h-MgO was studied in r2SCAN shifted to the HSE06 gap, where its n_o(589 nm) equals 1.66 and its real part of the refractive index for E ∥ c at 589 nm equals 1.65. As measured, MgO (Fm-3m) has a refractive index of 1.732 (powder, at 589 nm, grain immersion). As measured, MgO (fcc, Fm-3m) has a refractive index of 1.736 (at 589 nm).

Within r2SCAN+rVV10, ordered YTe₀.₅S₀.₅ (space group R3m, No. 160) is found to have a dip position in the reflection spectrum of 440 nm and a reflectance R(λ_dip) of 21 %.

the thulium iron boride TmFe₂B₂ (space group I4/mmm, No. 139) was studied in r²SCAN, where its plasma frequency equals 4.28 eV, its v_F,rms equals 5.08 ×10⁵ m/s, its ρλ equals 14.7 ×10⁻¹⁶ Ω m², its lowest free-carrier plasma energy equals 4.00 eV, its ω_p,max equals 4.78 eV and its figure of merit ρλ along the optimal transport axis equals 13.7 ×10⁻¹⁶ Ω m².

SmSF (space group P4/nmm) was studied in HSE (remark: 4f levels left out), where its calculated band gap E_g equals 2.14 eV. As measured, it has a band gap of 2.53 eV (optical absorption edge).

the Pd-Cu compound Pd₅Cu₇ (space group C2/m, No. 12) was studied in r²SCAN, where its per-atom electron population of the occupied Pd(4d) states equals 9.5, its occupied Pd 4d band centre relative to E_F equals -2.72 eV, its per-atom electron population of the occupied Cu(3d) states equals 9.8 and its occupied Cu 3d band centre relative to E_F equals -2.40 eV.

the yttrium actinium chromium oxide YAcCr₂O₈ (space group F222, No. 22) was studied in r2SCAN+U, where its m_h* along a equals 2.5 mₑ.

the Hf-Mn-Cu compound Hf₂MnCu (space group P4/mmm, No. 123) was studied in r²SCAN, where its bare conduction-electron plasma energy E_p equals 4.37 eV, its lowest of the three principal unscreened plasma energies equals 3.13 eV, its energy of the lowest-lying plasmon equals 17.13 eV, its percentage of solar radiation absorbed by an opaque slab equals 43 %, its light transmittance τ_v of a 10 nm layer equals 32 % and its spectral width of the hyperbolic regime equals 0.00 eV.

Within r²SCAN, the La-Mg-Ag compound La₂MgAg (space group P4/mmm, No. 123) is found to have an absolute value of the nuclear quadrupole coupling constant of magnesium of 1.57 MHz, a highest nuclear quadrupole resonance frequency of magnesium of 0.472 MHz, a V_zz(Ag) of 3.49 ×10²¹ V/m² and an EFG asymmetry parameter η at the Ag site of 0.00.

the Y-Fe-Co compound Y₂Fe₅Co₁₂ (space group R3̄m, No. 166) was studied in r²SCAN, where its formation energy equals -0.09 eV/atom.

Within r²SCAN, the Ca-Mg-Ga compound Ca₂Mg₁₂Ga₇ (space group P3̄, No. 147) is found to have a compression modulus of 45 GPa.

Within HSE, In3Al5O12 (space group Ia-3d) is found to have a calculated band gap E_g of 4.22 eV.

Within r²SCAN, FLa₂NTe (space group I4̄m2, No. 119) is found to have a shear modulus of 31.7 GPa, a modulus of elasticity of 82.3 GPa, a Poisson's ratio (μ) of 0.30, a ρ of 6.37 g/cc, a bulk modulus of elasticity of 66.7 GPa and a universal elastic anisotropy index of 1.2.

Within r²SCAN, the sodium oxide NaO₃ (space group Imm2, No. 44) is found to have a ratio of bulk modulus to shear modulus of 2.43, a longitudinal acoustic velocity of 4.49 km s⁻¹, a speed of sound (transverse waves) of 2.31 km s⁻¹, a Debye velocity of 2.59 km s⁻¹, a Debye temperature (Θ_D) of 328 K and a minimum phonon thermal conductivity of 0.92 W/(m·K).

the francium lead antimonide FrPbSb (space group C2/m, No. 12) was studied in r2SCAN+rVV10, where its per-atom electron population of the occupied Pb(6s) states equals 1.8, its occupied Pb 6s band centre relative to E_F equals -8.52 eV, its per-atom electron population of the occupied Pb(6p) states equals 2.3, its per-atom electron population of the occupied Sb(5s) states equals 1.7, its occupied Sb 5s band centre relative to E_F equals -8.74 eV and its per-atom electron population of the occupied Sb(5p) states equals 3.8.

YbP2O6 (space group Cc) was studied in r²SCAN, where its average QTAIM atomic volume of Yb equals 15.7 Å^3, its average QTAIM atomic volume of P equals 2.9 Å^3 and its average QTAIM atomic volume of O equals 16.1 Å^3.

Within r²SCAN, Ca3La2Ru2 (space group C2/m) is found to have a bare conduction-electron plasma energy E_p of 2.58 eV, a lowest of the three principal unscreened plasma energies of 2.03 eV, an energy of the lowest-lying plasmon of 11.34 eV, a −Re(ε)/Im(ε) at a wavelength of 633 nm of 0.13, a percentage of solar radiation absorbed by an opaque slab of 47 % and a light transmittance τ_v of a 10 nm layer of 29 %.